When Tm3Mn2Ni11C2 [Cmmm] is calculated with DFT-PBE (remark: 4f levels left out), the calculated Eg sampled on the k-grid (possibly larger than the full-zone gap, set to 0 when less than 0.1 eV) is 0.00 eV.

When BiSbSeTe2 [Imm2] is calculated with rev-vdW-DF2, the ΔEf is -0.09 eV atom⁻¹.

When TiHf2NbO8 [Cmm2] is calculated with vdW-DF2, the maximum spin magnetic moment on a single atom is 0.440 μ_B.

We ran PBE0@PBE on an ultrathin sheet of MoSSe (under an in-plane biaxial strain of -1%) and found that its electron affinity χ is 3.28 eV.

When zirconium monoarsenide [Fm-3m] is calculated with WC, the bulk modulus B0 is 133 GPa.

When GaAl4Sb5 [Cm] is calculated with PBE0@PBE, the calculated lowest direct band-gap energy E_dir is 2.097 eV. When Al0.8Ga0.2Sb (alloy, F-43m) is measured, the band gap is 1.49 eV (300 K, cast ingot, p-type 8.6e17 to 2.8e18 cm-3, optical).

We ran PET-OMat-S (machine-learned potential) on Ti2WAl5 [Pmm2] (+2% biaxial strain in the (001) plane) and found that its atomic volume is 16.0 Å^3/atom.

When HfSnS4 [P-3m1] is calculated with PBE+D3(BJ), the Hill-averaged shear modulus GH is 25.12 GPa, the polycrystalline Young's modulus (Hill) is 61.53 GPa, the C11 is 135.9 GPa, the C12 is 29.69 GPa and the C13 is 9.98 GPa.

When V3Ge [P6_3/mmc] is calculated with DFT (r2SCAN), the net spin moment is 0.27 μB per atom.

When InAlP2 [P-4m2] (+2% biaxial (001) strain at constant perpendicular cell length) is calculated with HSE06@PBE, the calculated lowest direct band-gap energy E_dir is 2.139 eV. When In0.5Al0.5P (zincblende random alloy, F-43m) is measured, the smallest direct gap is 2.6 eV (film, low-temperature optical absorption).

We ran PET-OMat-S (machine-learned potential) on Zn7Mg [P-6m2] and found that its ΔEf is -0.02 eV atom⁻¹.

When Th3Pb2 [P4/mbm] is calculated with SevenNet-l3i5 (machine-learned potential), the C44 is 35.55 GPa, the polycrystalline Poisson's ratio ν (Hill average) is 0.368, the polycrystalline longitudinal sound velocity is 2.970 km/s, the transverse acoustic velocity vT in polycrystalline form is 1.358 km/s and the elastic Debye temperature θD is 143.4 K.